formula	space group	case	theory	result	expt.
PuVO4	I41/amd	-	r2SCAN	largest local moment 4.34 μ_B; saturation magnetic polarisation Js 0.00 T; energy by which FM order is favored over the best competing order -10 meV per magnetic atom	-
MgGd₃	I4/mmm, no. 139	-	PBE	bulk modulus B 34 GPa	-
LaSCl	Pnma	-	r2SCAN	formation energy per atom -2.62 eV atom⁻¹	-
CuPN2	I-42d	-	PBEsol, at 300 K with vibrations	finite-temperature volume V at room temperature (DFT-PBEsol, vibrations included) 9.58 Å³/atom	-
Pb3Cl5F	Imm2	-	HSE06	calculated energy band gap 4.29 eV	-
Fe₅Co₄Ge₃O₁₆	Cm, no. 8	-	r2SCAN	density 5.62 g/cm³; energy relative to the most stable decomposition products 31 meV per atom; energy of cohesion 5.07 eV atom⁻¹	-
ZrHf₂O₆	Pmn2₁, no. 31	-	r2SCAN	formation energy per atom -3.74 eV atom⁻¹	-
ZnCu₂La₂Ba₂SiO₁₀	Fmm2, no. 42	-	r2SCAN	largest local moment 0.50 μ_B; saturation magnetic polarisation Js 0.00 T; energy by which FM order is favored over the best competing order -97 meV per magnetic atom	-
FeAgRb₂F₆	Fm3̄m, no. 225	-	PBE	formation energy per atom -2.25 eV atom⁻¹	-
strontium selenite	P2₁/c, no. 14	-	PBE	formation energy per atom -1.83 eV atom⁻¹	SrSeO3 (phase not stated): formation enthalpy -250.4 kcal/mol (298 K)
Nb3CAs2	P63/mmc	-	PBE	shear modulus μ 121 GPa; Young's modulus E 299 GPa	-
WC	Fm-3m	no spin	PBE	density 15.48 g/cm³; energy of cohesion 7.83 eV atom⁻¹; electronic density of states at the Fermi level N(EF) 0.53 per eV per atom	WC (P-6m2): cohesive energy 376 kcal/mol; WC (α, hexagonal, P-6m2): density 15.7 g/cm³ (293 K)
lithium iron(III) pyrophosphate	C2, no. 5	-	r2SCAN+U	largest local moment 4.05 μ_B; saturation magnetic polarisation Js 0.00 T; energy by which FM order is favored over the best competing order -15 meV per magnetic atom	LiFeP2O7 (P21): ordered moment 4.6 μB (for Fe, at 1.5 K)
SnIrThLi	F4̄3m, no. 216	-	r2SCAN	density 10.49 g/cm³; energy of cohesion 4.78 eV atom⁻¹; electronic density of states at the Fermi level N(EF) 0.572 per eV per atom	-
CoTaB₄	Cmmm, no. 65	-	PBE	formation energy per atom -0.38 eV atom⁻¹	-
alpha-PbO2-type titanium dioxide	-	-	G0W0 with the Bethe-Salpeter equation (from r2SCAN)	G0W0-BSE energy of the first direct exciton 3.85 eV; calculated excitonic binding energy entering the optical bandgap 0.45 eV	-
Sc₄CF₆	P4̄3m, no. 215	-	r2SCAN	total magnetic moment per atom 0.00 μB/atom	-
vacancy-ordered double perovskite rubidium hexaiodoplatinate	-	-	rev-vdW-DF2	calculated energy band gap 0.19 eV	optical gap 1.33 eV (powder)
MnAcPO	P4/nmm, no. 129	-	r2SCAN	formation energy per atom -2.21 eV atom⁻¹	-
CuKSe	I4/m, no. 87	-	r2SCAN	clamped-ion permittivity ε∞ computed with the r2SCAN functional 6.10	-
Bi₃Pb₂Cs₇Sb₆	R3m, no. 160	-	r2SCAN+rVV10	calculated energy band gap 0.00 eV	-
BiPd₄Sb₁₂	P1, no. 1	-	r2SCAN	formation energy per atom -0.16 eV atom⁻¹	-
Be3AlC2	P63/mmc	-	r2SCAN	total magnetic moment per atom 0.00 μB/atom	-
Ir₃TaGe₄	Pm, no. 6	ISPIN = 1	r2SCAN	bulk modulus B 183 GPa	-